Q: What does GFN1-xTB (tight binding) give for Ti₄CN₃ (space group Pm3̄m) (at 5 GPa) (remark: without LO-TO splitting)?
A: The highest optical phonon frequency at Γ is 555 cm^-1.

Task: estimate the rVV10 result for SnPtSe₄ (tin platinum selenide) (space group P3̄m1) (remark: without LO-TO splitting).
Answer: highest optical phonon frequency at Γ 224 cm^-1

Task: estimate the GGA-PBEsol result for RbBrF₆ (space group R3̄) (cell parameters taken from CsBrF₆) (remark: without LO-TO splitting).
Answer: highest optical phonon frequency at Γ 550 cm^-1
In the lab, unstrained RbBrF6 (R-3) shows a highest zone-centre phonon of 564 cm⁻¹ (powder, Raman spectroscopy at room temperature).

Q: What does PET-OMat-S (machine-learned potential) give for Zn₃SeTe₂ (space group P3m1) (remark: without LO-TO splitting)?
A: The highest optical phonon frequency at Γ is 205 cm^-1.

Q: What does MACE-MPA-0 (machine-learned potential) give for WMoN₂ (tungsten molybdenum nitride) (space group P3m1) (remark: without LO-TO splitting)?
A: The highest optical phonon frequency at Γ is 539 cm^-1.

Task: estimate the MACE-MPA-0 (machine-learned potential) result for CoPd₂Si₆ (cobalt palladium silicide) (space group Immm) (remark: without LO-TO splitting).
Answer: highest optical phonon frequency at Γ 331 cm^-1

Task: estimate the PET-MAD-S 1.6 (machine-learned potential) result for AgAuCuSn intermetallic (space group P3m1) (remark: without LO-TO splitting).
Answer: highest optical phonon frequency at Γ 191 cm^-1

Task: estimate the GGA-PBEsol result for CdGeN₂ (space group P3m1) (remark: without LO-TO splitting).
Answer: highest optical phonon frequency at Γ 819 cm^-1

Task: estimate the PET-OMat-S (machine-learned potential) result for SrCd₂Ag intermetallic (space group P4/mmm) (remark: without LO-TO splitting).
Answer: highest optical phonon frequency at Γ 136 cm^-1

Task: estimate the PET-MAD-S 1.6 (machine-learned potential) result for GaAlP₂ (gallium aluminum phosphide) (space group P3m1) (cell parameters taken from GaAlAs₂) (remark: without LO-TO splitting).
Answer: highest optical phonon frequency at Γ 403 cm^-1

Task: estimate the SevenNet-0 (machine-learned potential) result for alpha-Co (remark: without LO-TO splitting).
Answer: highest optical phonon frequency at Γ 265 cm^-1

Q: What does GGA-PBE give for cubic BaZrO₃ (space group Pm3̄m) (under biaxial strain of -1.5% in the (001) plane) (remark: without LO-TO splitting)?
A: The highest optical phonon frequency at Γ is 516 cm^-1.
Experiment gives unstrained BaZrO3 (cubic perovskite, Pm-3m) a highest zone-centre phonon of 516 cm⁻¹ (single crystal, infrared reflectivity with Kramers-Kronig analysis).

Q: What does LDA give for HgAg₃ intermetallic (space group Pm3̄m) (cell parameters taken from HgTi₃) (remark: without LO-TO splitting)?
A: The highest optical phonon frequency at Γ is 178 cm^-1.

Task: estimate the vdW-DF result for Ge₃Si (space group P4̄m2) (under +4.5% shear between [100] and [001]) (remark: without LO-TO splitting).
Answer: highest optical phonon frequency at Γ 369 cm^-1

Q: What does MACE-MPA-0 (machine-learned potential) give for Ba₄Zr₃SnO₁₂ (barium zirconium tin oxide) (space group P4/mmm) (remark: without LO-TO splitting)?
A: The highest optical phonon frequency at Γ is 706 cm^-1.

Task: estimate the GFN1-xTB (tight binding) result for Bi5SbSe6 (space group P3m1) (remark: without LO-TO splitting).
Answer: highest optical phonon frequency at Γ 223 cm^-1

Q: What does GGA-PBEsol give for Hf₂ZrTiO₈ (hafnium zirconium titanium oxide) (space group P4̄2m) (under biaxial strain of +0.75% in the (001) plane) (remark: without LO-TO splitting)?
A: The highest optical phonon frequency at Γ is 723 cm^-1.

Q: What does CHGNet 0.3.0+D3(BJ) (machine-learned potential) give for Li₂TaSbO₆ (space group R3) (remark: without LO-TO splitting)?
A: The highest optical phonon frequency at Γ is 680 cm^-1.

Q: What does r²SCAN give for Au₃Cu intermetallic (space group Pm3̄m) (uniaxial [001] strain of -1%) (remark: without LO-TO splitting)?
A: The highest optical phonon frequency at Γ is 160 cm^-1.

Task: estimate the optB86b-vdW result for Ir₂P (iridium phosphide) (space group Fm3̄m) (remark: without LO-TO splitting).
Answer: highest optical phonon frequency at Γ 322 cm^-1

Task: estimate the rigid-ion Morse (force field) result for SrAl2ZrO6 (space group P4/mmm) (remark: without LO-TO splitting).
Answer: highest optical phonon frequency at Γ 885 cm^-1

Task: estimate the CHGNet 0.3.0 (machine-learned potential) result for B2 CoFe (space group Pm3̄m) (remark: without LO-TO splitting).
Answer: highest optical phonon frequency at Γ 193 cm^-1

Task: estimate the GGA-PBEsol result for KMgH₃ (potassium magnesium hydride) (space group Pm3̄m) (under biaxial strain of +0.75% in the (001) plane) (remark: without LO-TO splitting).
Answer: highest optical phonon frequency at Γ 1238 cm^-1

Q: What does GGA-PBE give for NbRu intermetallic (space group P4/mmm) (under uniaxial strain of +1% in the [110] direction, other dimensions fixed) (remark: without LO-TO splitting)?
A: The highest optical phonon frequency at Γ is 142 cm^-1.

Q: What does SevenNet-0 (machine-learned potential) give for a 2D slab of ScAsSe₂Te (remark: without LO-TO splitting)?
A: The highest optical phonon frequency at Γ is 246 cm^-1.

Task: estimate the MEAM (force field) result for alpha-Ti (under biaxial strain of +0.5% in the (0001) plane) (remark: without LO-TO splitting).
Answer: highest optical phonon frequency at Γ 256 cm^-1

Task: estimate the MACE-MPA-0 (machine-learned potential) result for CoPtPd2Si4 (space group Pm) (remark: without LO-TO splitting).
Answer: highest optical phonon frequency at Γ 377 cm^-1

Task: estimate the GGA-PBEsol result for a 2D slab of InSe (indium selenide) (remark: without LO-TO splitting).
Answer: highest optical phonon frequency at Γ 228 cm^-1

Task: estimate the GGA-PBEsol result for WZ AlAs (under biaxial strain of -2% in the (101̄0) plane) (remark: without LO-TO splitting).
Answer: highest optical phonon frequency at Γ 372 cm^-1
Measurements on unstrained AlAs (zinc blende, F-43m) find a highest zone-centre phonon of 363 cm⁻¹ (Raman).

Q: What does GFN1-xTB (tight binding) give for Ga₅AlPAs₅ (space group P3m1) (remark: without LO-TO splitting)?
A: The highest optical phonon frequency at Γ is 332 cm^-1.

Task: estimate the PET-OMat-S (machine-learned potential) result for NiCuSnBi intermetallic (space group Pmm2) (remark: without LO-TO splitting).
Answer: highest optical phonon frequency at Γ 241 cm^-1

Q: What does PW91 give for a 2D slab of SbI₃ (remark: without LO-TO splitting)?
A: The highest optical phonon frequency at Γ is 177 cm^-1.